Simulation summary

compound, symmetry, expt., method, cell volume per atom [Å^3/atom]
theta-TaN, P6̄m2, volume 10.78 Å³/atom (diffraction), CHGNet 0.3.0 (machine-learned potential), 11